Calculated properties

compound  symmetry  functional  volume [Å³/atom]  measured
vanadium (V)  P6/mmm  HSEsol  13.0  V (Im-3m): volume 13.78 Å³/atom (diffraction)